Simulation summary

GW (G₀W₀@r2SCAN) run on Sn3Si3N8 [C2] finished: theoretical band gap = 2.77 eV
r2SCAN run on orthorhombic GaHg₂PtGd₄ [Pmmm, #47], -2.25% [010] uniaxial strain finished: theoretical band gap = 0.00 eV
N12-SX run on tetragonal ZnTiSc₂N [P4/mmm, #123] finished: theoretical band gap = 0.00 eV
HSE06 run on RaN2 [C2/c] finished: theoretical band gap = 0.00 eV
HSE06 run on Mn2N [Pnnm] finished: theoretical band gap = 0.00 eV
HSE06 run on orthorhombic Ga₃InPSb₃ [Amm2, #38], (100)-plane biaxial strain: +1.5% finished: theoretical band gap = 0.40 eV
PBEsol run on NbCu3Al [Cmcm], +0.75% uniaxial strain along [001] finished: theoretical band gap = 0.00 eV
GW (G₀W₀@HSE06) run on orthorhombic C₂HgN₂O₂ [Cmce, #64] finished: theoretical band gap = 6.47 eV; vs expt.: optical gap = 4.4 eV (optical measurement)
HSE12s run on monoclinic NiW₃Ti₂ [C2, #5], at 8 gigapascals finished: theoretical band gap = 0.00 eV
HSE06 run on monoclinic W₂ZrTaC₄ [P2/m, #10] finished: theoretical band gap = 0.00 eV
HSE06 run on orthorhombic PdPt₂Ni₈Mn [Amm2, #38] finished: theoretical band gap = 0.00 eV
HSE06 run on trigonal Cd₃MgSeTe₃ [P3m1, #156], -3.6% equibiaxial strain in (0001), other strain components zero finished: theoretical band gap = 1.49 eV
M08-SO run on Ga6AsSb5 [Pmm2] (remark: doubtful: the run may have ended in a false, metastable or unconverged electronic or spin state) finished: theoretical band gap = 0.88 eV
DD-r2SCANH run on monoclinic CHN₅O₃ [Cc, #9] finished: theoretical band gap = 7.03 eV
SCAN run on triclinic C₂₂H₄F₈O₂ [P1̄, #2], at 2 gigapascals finished: theoretical band gap = 1.72 eV
HSE06 run on orthorhombic LaFeO₃ (lanthanum ferrite) [Imma, #74] (remark: doubtful) finished: theoretical band gap = 1.80 eV
HSE06 run on trigonal Zn₂Cr₄CP [P3̄m1, #164] (remark: doubtful: it relaxed to a cell whose proportions differ from the given one's by over 8%) finished: theoretical band gap = 0.00 eV
SCAN run on A15 AuV₃, +0.5% [001] uniaxial strain finished: theoretical band gap = 0.00 eV; vs expt.: unstrained AuV3 (A15, Pm-3n): band gap = 0 eV (a metal, no gap)
LDA run on orthorhombic Cd₂N [Pbcn, #60] finished: theoretical band gap = 0.00 eV
HSE06 run on monoclinic TaNO [C2/m, #12], (100)-plane biaxial strain: +1.6% finished: theoretical band gap = 3.16 eV; vs expt.: unstrained TaNO (C2/m): optical gap = 2.15 eV (roughly, at an unstated temperature)
WC run on Ti2ZrRuN4 [P-6m2], at 6 GPa finished: theoretical band gap = 0.00 eV
HSE06 run on Ga5B3N7As [P3m1] finished: theoretical band gap = 0.00 eV
r2SCAN+rVV10 run on monoclinic Ta₂P₃ [C2/m, #12] finished: theoretical band gap = 0.00 eV
HSE06 run on L12 Pd₃Fe [Pm3̄m, #221], -2.4% strain along the [110] axis, no transverse cell relaxation finished: theoretical band gap = 0.00 eV; vs expt.: unstrained Pd3Fe (Pm-3m): band gap = 0 eV (a metal, no gap)